{"compound": "monoclinic AsTeI", "space_group": "Pc", "method": "r²SCAN+rVV10", "hole effective mass in the heaviest direction [m₀]": 1.90, "hole DOS mass [m₀]": 0.80, "vertical energy spacing from the valence band edge to the next band below [eV]": 0.52, "smallest energy separation to the next band among states near the valence band maximum [eV]": 0.34, "mean effective mass m* of the heavier charge carrier [m₀]": 0.32}
{"compound": "trigonal KLiGa2Sb2", "space_group": "P3m1", "method": "r²SCAN+rVV10, averaged at 300 K", "direction-averaged hole mass [m₀]": 0.31}
{"compound": "trigonal YBe2Si2", "space_group": "P-3m1", "method": "r²SCAN", "crystallographic density Dx [g/cm³]": 3.25, "formation energy ΔEcp relative to the most competing phases [meV/atom]": 260, "cohesive energy Ec [eV atom⁻¹]": 4.42, "total DOS at the Fermi energy [per eV per atom]": 0.37}
{"compound": "rhombohedral TaMoS4", "space_group": "R3m", "method": "r²SCAN+rVV10", "cell volume per atom [Å³ per atom]": 18.7}
{"compound": "cubic Ca2NiRhH6", "space_group": "Fm-3m", "method": "phonons alone in r²SCAN, at 300 K", "electron MFP at room temperature from r²SCAN [nm]": 53.0}
{"compound": "tetragonal SrInN", "space_group": "P4/nmm", "method": "r²SCAN+rVV10", "total magnetic moment per atom [μ_B/atom]": 0.00}
{"compound": "orthorhombic Ti2NbGa", "space_group": "Cmcm", "method": "r²SCAN", "formation energy per atom [eV atom⁻¹]": -0.36}
{"compound": "tetragonal SrCdSbP", "space_group": "P4/nmm", "method": "r²SCAN+rVV10, for the best-conducting or the mean polarisation", "energy of the lowest-lying plasmon mode for the most conducting or the mean polarization [eV]": 13.52}
{"compound": "cubic CaZrPt", "space_group": "F-43m", "system": "wavelength: 633, thickness: 10", "method": "PBEsol, for the best-conducting or the mean polarisation", "energy of the lowest-lying plasmon mode for the most conducting or the mean polarization [eV]": 11.80}
{"compound": "orthorhombic Te2SeO7", "space_group": "Pmn21", "method": "r²SCAN+D4", "formation energy per atom [eV atom⁻¹]": -0.93}
{"compound": "trigonal Na5S2Br", "space_group": "P3m1", "method": "r²SCAN+rVV10", "calculated Kane parameter Ep for the transition across the lowest direct bandgap [eV]": 1.13}
{"compound": "monoclinic Sb3O4Cl", "space_group": "P2/c", "method": "r²SCAN+rVV10", "calculated VBM–CBM gap [eV]": 3.08}
{"compound": "cubic Rb2Pb2O3", "space_group": "I213", "method": "r²SCAN", "cell volume per atom [Å³ per atom]": 24.1}
{"compound": "monoclinic YBiSb2O8", "space_group": "C2", "method": "r²SCAN", "maximum thickness-extensional electromechanical coupling k_t² [%]": 1.3, "d33,max [pC/N]": 4.8, "largest e33 over all crystal orientations [C/m²]": 0.67, "maximum effective transverse piezoelectric coefficient e31,f [C/m²]": 0.67, "piezoelectric voltage coefficient g33 along the direction of its maximum [mV m/N]": 28.7, "largest ratio of the squared effective piezoelectric coefficient e31,f to the absolute permittivity [GPa]": 2.5}
{"compound": "monoclinic Sn3SeS2", "space_group": "P21/c", "method": "HSE", "calculated VBM–CBM gap [eV]": 1.32}
{"compound": "tetragonal InPS4", "space_group": "I-4", "method": "HSE", "calculated minimum direct energy gap [eV]": 3.68, "crystallographic density Dx [g/cm³]": 2.98, "experiment": "band gap 3.44 eV, density 3.177 g/cm³ (tetragonal, calculated from X-ray cell)"}